tin disulfide (Fd-3m) by PBE+D3(BJ) → theoretical minimum direct energy gap 1.266 eV; vs experimental value: SnS2 (CdI2 type, P-3m1): smallest direct gap = 2.88 eV (single crystal, forbidden direct transitions, optical absorption)
intermetallic V3Pb (P63/mmc), +0.5% (0001) biaxial strain by DFT-PBEsol → theoretical band gap 0.00 eV; vs experimental value: unstrained V3Pb (A15, Pm-3n): band gap = 0 eV (a metal, no gap)
Al3GaSb2As2 (Cmm2) by HSE06@PBE → theoretical band gap 1.03 eV
GeSi5C6 (P3m1) by DFT-PBE → heat of formation -0.15 eV per atom
Nb2Se3Te, sheet by DFT-PBEsol (remark: doubtful) → workfunction 5.49 eV
ruthenium nickel silicide (Ru3NiSi4) (R3) by PET-OMat-S (machine-learned potential) → isotropic shear modulus μ (Hill approximation) 83.94 GPa, VRH Young's modulus 221.7 GPa, stiffness matrix element C11 342.9 GPa, stiffness matrix element C12 158.1 GPa, stiffness matrix element C13 126.1 GPa, stiffness matrix element C33 349.6 GPa
CaF2-type PtGa2 by MACE-MPA-0 (machine-learned potential) → isotropic shear modulus μ (Hill approximation) 16.64 GPa, VRH Young's modulus 47.01 GPa, stiffness matrix element C11 104.2 GPa, stiffness matrix element C12 82.26 GPa, stiffness matrix element C44 22.02 GPa
SnO2 (P3221) by DFT-PBEsol → density ρ 5.004 g/cm³, average distance from each atom to its closest neighbor 1.954 Å, lattice parameter a 5.259 Å, unit-cell edge length c 6.264 Å, mean bond length between the Sn site and its 4 nearest neighbours 1.960 Å; vs experimental value: SnO2 (tetragonal, hexagonal or orthorhombic): density = 6.95 g/cm³
Tl2TeCl6 (Fm-3m) by DFT (LDA) → mh* (harmonic average over directions) 5.334 m₀
gallium antimonide (R-3m), at a pressure of 2 GPa by DFT-PBEsol → density ρ 5.736 g/cm³, average distance from each atom to its closest neighbor 2.525 Å, d_min(Ga–any atom) 2.427 Å; vs experimental value: GaSb (F-43m) at ambient pressure: density = 5.619 g/cm³ (single crystal, 293 K)
Cd4S3Se (Pmm2), +1.6% biaxial strain in the (001) plane, other dimensions held by MACE-MPA-0 (machine-learned potential) → strain energy 4.189 meV/atom, average in-plane normal stress (+ tensile, − compressive) 1.487 GPa
SrCaPbTiO6 (I-4) by DFT-PBEsol → lowest zone-centre optic mode frequency (negative when imaginary) -136.7 cm-1
BiSbTe3, atomically thin sheet, uniaxially strained in-plane by +1.5%, normal to a shortest lattice vector, remaining dimensions unchanged by HSE06@PBE → theoretical band gap 1.12 eV
hafnium platinum silicide (HfPt3Si4) (Pm), +0.8% uniaxial strain parallel to [100] by DFT-r2SCAN → V/N 16.1 Å^3/atom
lead metastannate (P4mm), with the lattice vectors of PbTiO3 by HSE03 → theoretical band gap 2.36 eV; vs experimental value: unstrained PbSnO3 (Fd-3m): band gap = 2.8 eV (powder, UV-vis diffuse reflectance)
2H-WSSe by optB88-vdW → heat of formation -0.78 eV per atom